Simulation summary

cubic MgPdNiIn [F4̄3m] / SOGGA11 (remark: without LO-TO splitting) / highest Γ-point phonon frequency 241 cm-1
scheelite-type CaMoO4 [I41/a], +0.5% biaxial strain in the (110) plane / DFT-PBEsol (remark: without LO-TO splitting) / highest Γ-point phonon frequency 878 cm-1 [lab value: unstrained CaMoO4 (I41/a): highest zone-centre phonon = 877 cm⁻¹ (Raman spectroscopy)]
SnPb3STeSe2 [Pmm2] / PET-OMat-S (machine-learned potential) (remark: without LO-TO splitting) / highest Γ-point phonon frequency 174 cm-1
Au3VSSe3 [R3m] / DFT (LDA) (remark: without LO-TO splitting) / highest Γ-point phonon frequency 370 cm-1
Zr2InN [P63/mmc] / DFT-r2SCAN (remark: without LO-TO splitting) / highest Γ-point phonon frequency 505 cm-1
Mn₂GaC MAX phase [P6₃/mmc] / PET-OMat-S (machine-learned potential) (remark: without LO-TO splitting) / highest Γ-point phonon frequency 621 cm-1
tetragonal SrAg₂P [I4̄m2] / DFT-PBEsol (remark: without LO-TO splitting) / highest Γ-point phonon frequency 313 cm-1
MnPd2In [Fm-3m], -0.75% biaxial strain in the (001) plane / DFT-HSE06 (remark: without LO-TO splitting) / highest Γ-point phonon frequency 183 cm-1